First-principles data

NiPtSi2 (Pmc21, #26) by DFT (PBEsol) -> mean atomic volume 13.3 A^3/atom
NiPdSeTe (P3m1, #156) by PET-OMat-S (machine-learned potential) -> mean atomic volume 18.7 A^3/atom
Cd2STe (P3m1) by PET-MAD-S 1.6 (machine-learned potential) -> mean atomic volume 30.0 A^3/atom
chalcopyrite InAgSe2 by DFT (PBE) -> mean atomic volume 29.0 A^3/atom; vs measured: volume = 27.00 Å³/atom (diffraction)